Calculated properties

Formula & Space group & Case & Functional & Result & expt. \\
\hline
TiWC2 & P63/mmc & - & r2SCAN & shear modulus 242.7 GPa; Young's modulus 585 GPa & - \\
rhombohedral CrWN2 & R-3m & - & r2SCAN & bulk modulus 278 GPa & - \\
kesterite Cu2MgSnS4 & - & - & r2SCAN+rVV10 & shear modulus 26 GPa; Young's modulus 71 GPa & - \\
cubic Ti12Mn12C5 (110) & F-43m & - & r2SCAN & surface energy 2.32 J/m2 & - \\
SnW2Se6 & P312 & - & r2SCAN+rVV10 & volume 23.0 Å³/atom & - \\
tetragonal HfTaOs4Al2 (112) & P4/mmm & - & r2SCAN & work function 4.70 eV & - \\
orthorhombic Pd3Pb2As & Cmc21 & - & r2SCAN+DMFT at 600 K with a fixed double counting & magnetic ions' share of the states at the poorer edge of the gap by DMFT, taken as 0 if there is no gap or a wide band sets it 0.00 % & - \\
tetragonal NbMn2 & I4/mmm & - & r2SCAN+rVV10 & shear modulus 62 GPa; Young's modulus 156 GPa & - \\
Co5Ni & P-62m & double counting: fixed, bands: r2scan, kelvin: 600 & r2SCAN+DMFT at 600 K with a fixed double counting & magnetic ions' share of the states at the poorer edge of the gap by DMFT, taken as 0 if there is no gap or a wide band sets it 0.00 % & - \\
monoclinic MgTi5O10 & P21 & - & r2SCAN+U & shear modulus 75 GPa; Young's modulus 197 GPa & - \\
orthorhombic Cu5CoSc6O13 & Amm2 & - & r2SCAN+U & energy of formation -2.64 eV/atom & - \\
ReTe2Cl12 & P-1 & - & r2SCAN+rVV10 & volume 26.9 Å³/atom & ReTe2Cl12 (R-3): volume 28.20 Å³/atom (diffraction) \\